First-principles data

Sn$_{3}$Ge$_{5}$Si$_{4}$C$_{4}$ [Cm, no. 8] / r2SCAN meta-GGA / theoretical density: 5.510 g/cm3 / mean NN distance: 2.126 Å / unit-cell parameter a: 9.962 Å / cell length b: 6.212 Å / unit-cell edge length c: 8.568 Å / angle between the a and c axes of the conventional cell: 90.23 degrees
LuMg$_{3}$ [Pm-3m, no. 221], (111) facet, 5.2 Å thick / DFT (PBE) / D(E) averaged from about 0.2 eV below to about 0.2 eV above E$_{F}$: 1.164 states/eV per atom
Ge$_{2}$BiSb$_{3}$Te$_{8}$ [Pm, no. 6] / SCAN (remark: doubtful: it includes the strain energy of another functional's geometry) / E$_{form}$: 0.04 eV/atom
rhombohedral GeTe, (11-20) facet, 4.2 Å thick / r2SCAN meta-GGA / electron affinity (EA): 4.09 eV; vs experimental value: GeTe (R3m): electron affinity = 4.2 eV (2e+20 carriers per cm³, from Al-Al2O3-GeTe junction, tunnelling)
matlockite-type PbFBr, $\mathrm{S_{Br}}$, on 1 of 8 sublattice sites / DFT (PBEsol) / total spin moment m$_{s}$ of the cell: 0.994 Bohr magnetons / largest local magnetic moment (spin contribution): 0.437 Bohr magnetons
Cd2SO [P4/mmm] / DFT-LDA / volume per atom: 15.8 A^3/atom
WMo3S8 [Pmm2], neutral S vacancy (site 1 of 4), 24-atom cell / vdW-DF-cx / computed largest E$_{g}$ near the Fermi energy: 0.323 eV / computed energy gap between occupied and unoccupied states: 0.323 eV
SnCdI$_{3}$Br [Cm, no. 8] / DFT-LDA (remark: doubtful: it includes the strain energy of another functional's geometry) / E$_{form}$: -0.89 eV/atom
FeAlF5 [Immm], (100) surface, 3.6 Å film / RPBE / largest local magnetic moment (spin contribution): 3.506 Bohr magnetons
FeCu$_{2}$GeS$_{4}$ [I-42m, no. 121], $\mathrm{V_{Cu}}$ (q = 0), 32-atom cell, μ$_{i}$ = μ$_{i}$(pure element) / PET-OMat-S (machine-learned potential) (remark: not the ground state) / formation energy: 0.39 eV
Na2AgIn3S6 [C2/m], (010) surface, 11.3 Å film / r2SCAN meta-GGA / specific surface energy: 0.55 J/m^2
B$_{2}$CSe [R3m, no. 160], free-standing 2D crystal, 3-layer / DFT (PBE) (remark: doubtful: the gap is so narrow that the bands may be inverted) / effective mass of electrons: 1.03 m₀
FeN, thin (110)-oriented layer, t ≈ 9 Å, outermost Fe atoms replaced with Al / r2SCAN meta-GGA / D(E) averaged from about 0.2 eV below to about 0.2 eV above E$_{F}$: 0.310 states/eV per atom
ordered Sc$_{0.6}$In$_{0.4}$N [C2/m, no. 12], $\mathrm{Pb_{Sc}}$ (site 1 of 2), on 1 of 9 sublattice sites / DFT (PBEsol) (remark: doubtful: the moment doesn't fit the electron count, so bands are partly filled on this k-mesh) / computed largest E$_{g}$ near the Fermi energy: 0.920 eV / computed energy gap between occupied and unoccupied states: 0.000 eV
NbVSn2O8 [Immm] / SevenNet-0 (machine-learned potential) / volume per atom: 12.1 A^3/atom
Ba2ZrSnO6 [I4/m], neutral Ba interstitial, 30-atom cell, from the pure elements / DFT (PBE) (remark: doubtful) / formation energy: 9.66 eV
Ga2Al3P4As [Cm], neutral Ga vacancy (site 1 of 2), 30-atom cell / WC (remark: doubtful: the moment doesn't fit the electron count, so bands are partly filled on this k-mesh) / total spin moment m$_{s}$ of the cell: 1.381 Bohr magnetons / largest local magnetic moment (spin contribution): 0.348 Bohr magnetons
Pb$_{2}$Si$_{3}$C$_{5}$ [C2, no. 5] / DFT-LDA / hole effective mass (harmonic mean over directions): 0.540 m₀
wurtzite CdSe [P63mc], (11-20) surface, 10.8 Å film / DFT (PBEsol) / IP: 5.76 eV; vs experimental value: CdSe (P63mc): ionisation energy = 6.62 eV (photoemission)
Ru₂CoPtAl₄ [P4/mmm, no. 123], (110)-oriented surface, film thickness 10.5 Å / BLYP / E$_{vac}$ − E$_{F}$: 4.47 eV
ordered Sn$_{0.5}$Ge$_{0.5}$C, free-standing 2D crystal / PBE+SOC / IP: 4.64 eV
Ti$_{2}$ZrN$_{3}$ [P-3m1, no. 164], $\mathrm{Nb_{Zr}}$, 11.1% Nb doping / r2SCAN meta-GGA / D(E) averaged from about 0.4 eV below to about 0.4 eV above E$_{F}$: 0.388 states/eV per atom
Na₄Ag₄SeSTe₂ [I4mm, no. 107], neutral V_Na defect (next to 4 Ag, 1 Se and 4 Te), 24-atom simulation cell / r2SCAN meta-GGA / computed largest E$_{g}$ near the Fermi energy: 0.708 eV / computed energy gap between occupied and unoccupied states: 0.000 eV
Nb$_{2}$LiNaO$_{6}$ [R3, no. 146] / r²SCAN+rVV10 / computed E$_{gap}$: 4.48 eV